DFT results

Formula	Space group	Case	observed	Method	Remark	Result
La₃ScO₆	No. 148	-	-	HSE06	-	density 5.643 g/cm³; mean distance to the nearest neighbour 2.219 Å; lattice constant a 9.971 Å; lattice constant c 11.44 Å; mean distance from La to its 6 nearest neighbours 2.430 Å
InYSn₂	No. 123	-	-	PET-MAD-S 1.6 (machine-learned potential)	-	elastic constant C44 23.62 GPa; Poisson's ratio (Hill average) 0.364; longitudinal speed of sound in a polycrystal 3.201 km/s; transverse speed of sound in a polycrystal 1.481 km/s; elastic Debye temperature 168.8 K
LiCrO₂	No. 63	-	LiCrO2 (R-3m): ordered moment 2.68 μB (for Cr, give or take 0.13)	PBEsol	-	highest zone-centre vibration of the computed cell 662.3 cm⁻¹; largest spin moment on one atom 2.345 μB
ZrIr₂In	No. 123	-	-	PBEsol	-	elastic constant C33 338.6 GPa; elastic constant C44 79.47 GPa; Drude plasma energy (mean over directions) 4.480 eV; Drude plasma energy (in the basal plane) 2.654 eV; Drude plasma energy (along c) 6.792 eV; resistivity times mean free path, ρλ (mean over directions) 14.95 10⁻¹⁶ Ω m²
HfSn₂GeO₈	No. 10	-	-	MACE-MPA-0 (machine-learned potential)	-	bulk modulus 187 GPa
CaYSeS	R3m	+3.6% shear strain between [0001] and [1-100]	-	r2SCAN+rVV10	-	calculated band gap 0.00 eV
Mg3Sc4Ir	P4/mmm	-	-	r²SCAN	doubtful	largest spin moment on one atom 0.305 μB
MgAg₂SiTe₄	No. 82	-	-	LDA	-	volume 29.5 Å³/atom
Si₃Sb₄	No. 227	-	-	MS1	-	calculated band gap 0.00 eV
Mn₄Pd₄Ge	No. 139	using the Ag₄Pd₄Ge cell parameters	-	r²SCAN	-	net moment 1.96 μB/atom
PbSn₂ZnSe₂S₂	No. 8	-	-	PBEsol	-	energy of formation -0.49 eV/atom
IrCoZnGa	F-43m	-	-	r²SCAN	-	volume 12.7 Å³/atom
CB4Cl6O	R3m	at 3 GPa	-	PET-OMat-S+D3(BJ) (machine-learned potential)	without LO-TO splitting	top optical phonon 2156 cm-1
TaGe₂	No. 129	-	-	HSE06	doubtful: it includes the strain energy of another functional's geometry	energy of formation -0.19 eV/atom
Li₄CuBr₅	No. 160	-	-	vdW-DF-cx	-	lowest optical phonon at the zone centre (negative if imaginary) -25.85 cm⁻¹
Sc₂GeTe	No. 194	+3.6% uniaxial deformation along [11-20]	-	vdW-DF-cx	-	density of states within about 0.2 eV of the Fermi level 0.214 states/eV per atom
BeZnPb₂P₂As₂	No. 1	-	-	HSE06	-	energy of formation -0.08 eV/atom
wurtzite CdTe	-	+0.5% uniaxial deformation along [0001]	unstrained CdTe (F-43m): volume 34.01 Å³/atom (diffraction)	LDA	-	volume 33.0 Å³/atom
Ti₂H	No. 12	-	-	r²SCAN	-	energy of formation -0.23 eV/atom
VWPt₂	No. 65	-	-	HSE06	-	volume 14.5 Å³/atom
IrPdIn	No. 12	-	-	SG4	-	density of states within about 0.2 eV of the Fermi level 0.773 states/eV per atom
Co2B	I4/mcm	-	-	AM05	-	energy of formation -0.33 eV/atom
GaAlN₂	No. 123	+3% axial strain along [100] at fixed cross-section	-	r²SCAN	-	calculated smallest direct gap 2.273 eV
ZrTi₂SSe₅	No. 156	using the ZrSn₂SSe₅ cell parameters	-	HSE06	-	calculated smallest direct gap 0.980 eV